DFT results

## NbPdSi [Pnma], +2% equibiaxial strain in (001), other strain components zero
HSE12 results
calculated energy gap: 0.00 eV

## Nb₃Mn₅Co₃Al [P3m1]
OFR2 results
calculated energy gap: 0.00 eV

## Ti₂MoPt [P4/mmm]
HSE results
calculated energy gap: 0.00 eV

## Au₃CuSn₃ [R3̄]
HSE results
calculated energy gap: 0.00 eV

## InGaS₃ [Cmc2₁]
HSE06+D3(BJ) results
calculated energy gap: 2.82 eV
experiment: InGaS3 (P61): band gap 2.73 eV (imaging spectroscopic ellipsometry)

## WB4 [Immm], +2.25% shear strain between [100] and [010]
HISS+SOC results
calculated energy gap: 0.00 eV

## AgInSe₂ (silver indium diselenide) [P4₂/m], +0.5% [100] uniaxial strain
HLE17 results
calculated energy gap: 2.89 eV
experiment: unstrained AgInSe2 (chalcopyrite, I-42d): band gap 1.24 eV (300 K)

## NiMg₃ [Pm3̄m]
r²SCAN results
calculated energy gap: 0.00 eV

## La₂Hf₂O₅Se₂ [I4/mmm], +1.5% (001) biaxial strain
revTPSS results
calculated energy gap: 2.01 eV

## AuIn2 [Fm-3m]
rev-vdW-DF2 results
calculated energy gap: 0.00 eV
experiment: band gap 0 eV (a metal, no gap)

## C₁₂H₁₂Cl₄AgN₂ [P1̄]
rev-vdW-DF2 results
remark: doubtful: a missing or small moment may come from starting with too little spin, or none
calculated energy gap: 0.00 eV

## Ta₂W₂Co [I4/mmm], at the lattice parameters of Ta₂W₂Ru
HSE results
calculated energy gap: 0.00 eV

## Ag₆GeSO₈ [I4₁/amd]
HSE results
calculated energy gap: 0.79 eV

## LiNi₂ [Fd3̄m]
DFT-LDA results
calculated energy gap: 0.00 eV

## In₃S₄ [C2/m]
HSE results
calculated energy gap: 0.00 eV

## Bi₃SbS₃ [P2₁/m], +2% equibiaxial strain in (100), other strain components zero
HSE results
calculated energy gap: 1.00 eV

## rock-salt tin monotelluride, +1% [111] uniaxial strain
r²SCAN results
remark: doubtful: the gap is so narrow that the bands may be crossed or inverted
calculated energy gap: 0.03 eV
experiment: unstrained SnTe (rock-salt, Fm-3m): band gap 0.3 eV (0 K, direct)

## PbBi₃Fe₃TiO₁₂ [R3]
HSE results
calculated energy gap: 3.08 eV

## Mg₃MnO₄ [Cmmm]
r²SCAN results
calculated energy gap: 2.51 eV

## CsHTe [P2₁/m], 1 GPa
DD-r2SCANH results
calculated energy gap: 3.03 eV

## AsOF [Cc], 8 GPa
TASK results
calculated energy gap: 5.25 eV

## Be₂Zn₃Se₂Te₃ [R3m]
HSE results
calculated energy gap: 2.10 eV

## 15R-silicon carbide
M05 results
calculated energy gap: 3.63 eV
experiment: band gap 3.0 eV (15R, indirect)

## AuCu2Al [P4/mmm]
LAK results
calculated energy gap: 0.00 eV